Simulation summary

r2SCAN run on hexagonal Ni3Ga2Al (space group P6/mmm, hexagonal), spin-orbit: if heavy finished: r2SCAN resistivity of a square wire of width 8 nm at 300 K, including any spin-orbit correction = 6.3 uOhm cm
HSE06 run on BaZrO3 (space group I4/mcm) finished: ΔEf = -3.42 eV per atom; vs measured: BaZrO3 (Pm-3m): formation enthalpy = -1779.5 kJ/mol (298 K)
HSE06 run on cubic Zn4Te3Se (space group P-43m, cubic) finished: calculated lowest direct bandgap = 2.09 eV, calculated energy gap including spin-orbit interaction = 1.81 eV
r2SCAN run on trigonal ScTi2N3 (space group P-3m1, trigonal) finished: Ep,mid/Ep,max of the three principal plasma energies = 1, solar absorptivity of a planar surface = 37 %, luminous transmittance in daylight (10 nm film) = 74 %, −Re(ε)/Im(ε) at a wavelength of 633 nm = 1.71, R at 633 nm = 71 %, reflectance contrast between polarisations at 633 nm = 2 points
Boltzmann equation in the hybrid HSE06 run on orthorhombic WO2 (space group Pnma, orthorhombic), temperature: 300 finished: orientation-averaged phonon thermal conductivity at 300 K calculated with the HSE06 hybrid functional = 29.4 W/(m K), κL along the lowest-κ direction at 300 K (HSE06, BTE) = 23.01 W/(m K), max/min LTC anisotropy at 300 K (DFT-HSE06 + BTE) = 1.44, mean relative phonon linewidth at 300 K (BTE, HSE06) = 0.44 %, coherence fraction κC/κL at 300 K (HSE06, BTE) = 0.77 %
r2SCAN run on Na9Sr(CN2)5(N3) (space group P4/mmm) finished: ΔEf = -0.57 eV per atom
r2SCAN run on triclinic Mg2B2O5 finished: r2SCAN electronic dielectric constant = 2.69
r2SCAN run on tetragonal Ba3AgBi4O12 (space group I4/mmm, tetragonal) finished: width of the transparency window above the lowest plasmon = 0.00 eV, width of the spectral range with hyperbolic behavior = 0.00 eV, chroma in the L*a*b* color space = 13, CIELAB L* = 38, color coordinate a* = -5, yellowness (b*) = -12
r2SCAN run on (11-22) trigonal SrSnTeO6 surface (space group P312, trigonal) finished: surface energy per unit area = 1.06 J m⁻²
r2SCAN with the gap of HSE06, with independent particles run on tetragonal GeSe2 (space group I-42d, tetragonal) finished: thin-film extinction coefficient (k) at λ = 532 nm = 0.00, refractive index n of the film at 532 nm = 2.88
PBEsol run on LiAu4 (space group I4/m) finished: density = 16.21 g cm⁻³, D(EF) = 0.25 per eV per atom
r2SCAN+rVV10 run on orthorhombic Cs2ZnBr4 (space group Pnma, orthorhombic) finished: density = 4.20 g cm⁻³, energy relative to competing phases = -18 meV/atom, cohesive energy of the solid = 2.99 eV per atom
r2SCAN+rVV10 run on trigonal ZrN (space group P-3m1, trigonal) finished: K0 = 264 GPa; vs measured: ZrN (Fm-3m): bulk modulus = 248 GPa
isotropic Eliashberg theory in r2SCAN run on rhombohedral TiNb3V7Mo (space group R3m, rhombohedral), spin-orbit: if heavy finished: Tc (iso. Eliashberg, r2SCAN, incl. any SOC correction) = 7.5 K
Boltzmann equation in r2SCAN run on cubic HgCdIn4Se8 (space group F-43m, cubic), temperature: 300 finished: mean κ_lat at T = 300 K obtained by solving the phonon Boltzmann equation with r2SCAN force constants = 1.37 W/(m K), 300 K lattice thermal conductivity (LTC) in the lowest-κ direction from r2SCAN Boltzmann transport calculations = 1.37 W/(m K), κph anisotropy ratio (max/min, 300 K, r2SCAN-BTE) = 1.00, average phonon linewidth-to-frequency ratio at 300 K from the Boltzmann transport equation with r2SCAN = 4.34 %, off-diagonal share of the lattice thermal conductivity at 300 K from r2SCAN Boltzmann transport = 18.21 %
r2SCAN, for the best-conducting or the mean polarisation run on tetragonal Pd4ZnAl3 (space group I4/mmm, tetragonal) (remark: above a zero of ε1 at 2.68 eV that is too damped to count) finished: lowest plasmon energy (best-conducting or mean polarization) = 18.11 eV
r2SCAN run on Zn2Sn2AsP3 (space group C2), (20-1) surface finished: surface energy per unit area = 0.78 J m⁻²
r2SCAN run on Be2Ga2O5 (space group Ima2), (100) surface finished: surface energy per unit area = 1.14 J m⁻²
PBEsol run on zinc-blende BeO, temperature: 300, grain: 20 finished: phonon thermal conductivity κph in the best heat-conducting direction at 300 K (Boltzmann transport, PBEsol functional) = 426.15 W/(m K), directionally averaged isotopically pure lattice thermal conductivity κ_lat at 300 K from the Boltzmann transport equation with the PBEsol functional = 434.35 W/(m K), relative contribution of four-phonon processes to the scattering of heat-carrying modes at 300 K, from the Boltzmann transport equation with the PBEsol functional = 4.9 %, phonon mean free path at 50% cumulative lattice thermal conductivity at 300 K (BTE, PBEsol) = 106.0 nm, phonon thermal conductivity in the a direction at 300 K from the BTE with PBEsol force constants = 426.15 W/(m K), lattice thermal conductivity along the b axis at 300 K from the Boltzmann transport equation with PBEsol = 426.15 W/(m K); vs measured: BeO (bromellite, P63mc): thermal conductivity = 370 W/(m K) (in the basal plane)
HSE06 run on monoclinic Rb3LiBr4 (space group C2/m, monoclinic) finished: calculated lowest direct bandgap = 4.88 eV
r2SCAN run on cubic TaFeAs (space group F-43m, cubic) finished: ΔEf = -0.38 eV per atom
r2SCANh run on triclinic TiWO5 (space group P-1, triclinic) finished: static dielectric constant κ = 35.0
r2SCAN, for the best-conducting or the mean polarisation run on tetragonal Ba4FeZnN2 (space group P4/mmm, tetragonal) (remark: above a zero of ε1 at 1.18 eV that is too damped to count) finished: lowest plasmon energy (best-conducting or mean polarization) = 8.44 eV
r2SCAN run on orthorhombic LiAlH4 (space group Cmmm, orthorhombic) finished: atomic volume = 8.6 A^3/atom; vs measured: LiAlH4 (P21/c): volume = 11.47 Å³/atom (diffraction)